First-principles data

rhombohedral AgAl in R-3m, (11-20) surface plane, 10.4 Å film; r²SCAN+SOC; density of electronic states g(E) within roughly 0.2 eV on either side of the Fermi level: 0.379 states/eV per atom
Ni in Fm-3m; RPBE; density of electronic states g(E) within roughly 0.2 eV on either side of the Fermi level: 1.652 states/eV per atom; average Fermi velocity: 2.867 10⁵ m/s; spin polarisation of the electronic states near the Fermi level: -79.14 %; maximum local spin moment: 0.709 μ_B; vs experimental value: ordered moment 0.6 μB (for Ni, reduced to saturation at 0 K)
2H-lanthanum dibromide, two-dimensional (2D) nanosheet, 1 layer; PBE+D3; density of electronic states g(E) within roughly 0.2 eV on either side of the Fermi level: 1.462 states/eV per atom
tetragonal Ti2CTe2 in I4/mmm, two-dimensional (2D) nanosheet, 3 layers; r²SCAN+rVV10; density of electronic states g(E) within roughly 0.2 eV on either side of the Fermi level: 0.760 states/eV per atom
Si2CGe in P3m1; PBE; density of electronic states g(E) within roughly 0.2 eV on either side of the Fermi level: 0.217 states/eV per atom
orthorhombic AuCuSn2 in Pnnm; PBEsol; density of electronic states g(E) within roughly 0.2 eV on either side of the Fermi level: 0.338 states/eV per atom
4H-elemental silver in P6_3/mmc, (0001) surface plane, 7.2 Å film; PBEsol; density of electronic states g(E) within roughly 0.2 eV on either side of the Fermi level: 0.307 states/eV per atom
AlCu, thin film exposing the (001) face, about 13 Å thick (on the ordered crystal's own axes), with Au for the outermost Cu; LDA; density of electronic states g(E) within roughly 0.2 eV on either side of the Fermi level: 0.304 states/eV per atom
trigonal LiAg2 in P-3m1, (0001) surface plane, 13.6 Å film; PBE; density of electronic states g(E) within roughly 0.2 eV on either side of the Fermi level: 0.299 states/eV per atom
tetragonal ferrous sulfide (FeS) in P4/nmm; r²SCAN; density of electronic states g(E) within roughly 0.2 eV on either side of the Fermi level: 0.482 states/eV per atom; average Fermi velocity: 3.374 10⁵ m/s
tetragonal LaMn2Ge2 in I4/mmm, (1 0 1) surface plane, 11.3 Å film; LDA; density of electronic states g(E) within roughly 0.2 eV on either side of the Fermi level: 0.809 states/eV per atom; spin polarisation of the electronic states near the Fermi level: -18.57 %; maximum local spin moment: 2.684 μ_B
CoPdSi2 in P21, (100) surface, 4.6 Å film; PBE; density of electronic states g(E) within roughly 0.2 eV on either side of the Fermi level: 0.534 states/eV per atom
zirconium mononitride (ZrN), thin film exposing the (10-10) face, about 8 Å thick; PBEsol; density of electronic states g(E) within roughly 0.2 eV on either side of the Fermi level: 0.385 states/eV per atom
tetragonal CdSnS2 in P4/mmm, (1 1 0) surface plane, 11.1 Å film; PBE; density of electronic states g(E) within roughly 0.2 eV on either side of the Fermi level: 0.153 states/eV per atom
FeB4 in Pnnm, (010) surface, 7.9 Å film; PBE (remark: doubtful); density of electronic states g(E) within roughly 0.2 eV on either side of the Fermi level: 0.365 states/eV per atom
monoclinic Ru2Rh in C2/c; PBE; density of electronic states g(E) within roughly 0.2 eV on either side of the Fermi level: 0.832 states/eV per atom
L12 TiCo3 in Pm-3m, (111) surface, 6.1 Å film; PBE; density of electronic states g(E) within roughly 0.2 eV on either side of the Fermi level: 1.116 states/eV per atom; spin polarisation of the electronic states near the Fermi level: -53.36 %; maximum local spin moment: 1.232 μ_B
hcp Ru in P63/mmc; PBE; density of electronic states g(E) within roughly 0.2 eV on either side of the Fermi level: 0.838 states/eV per atom
rhombohedral HfTaC2 in R-3m, (11-20) surface plane, 6.4 Å film; PBE; density of electronic states g(E) within roughly 0.2 eV on either side of the Fermi level: 0.423 states/eV per atom
B1 yttrium bismuthide; WC; density of electronic states g(E) within roughly 0.2 eV on either side of the Fermi level: 0.151 states/eV per atom; average Fermi velocity: 7.627 10⁵ m/s
orthorhombic AlRhCo2 in Pmmm; PBEsol; density of electronic states g(E) within roughly 0.2 eV on either side of the Fermi level: 1.420 states/eV per atom; average Fermi velocity: 2.169 10⁵ m/s; spin polarisation of the electronic states near the Fermi level: -27.15 %; maximum local spin moment: 1.043 μ_B
rhombohedral CuZn in R-3m; PBE; density of electronic states g(E) within roughly 0.2 eV on either side of the Fermi level: 0.269 states/eV per atom; average Fermi velocity: 11.49 10⁵ m/s
orthorhombic ZrNiSi2 in Pmn2_1; optB86b-vdW; density of electronic states g(E) within roughly 0.2 eV on either side of the Fermi level: 0.280 states/eV per atom
Si3C2Ge in I-4m2; PBE; density of electronic states g(E) within roughly 0.2 eV on either side of the Fermi level: 0.201 states/eV per atom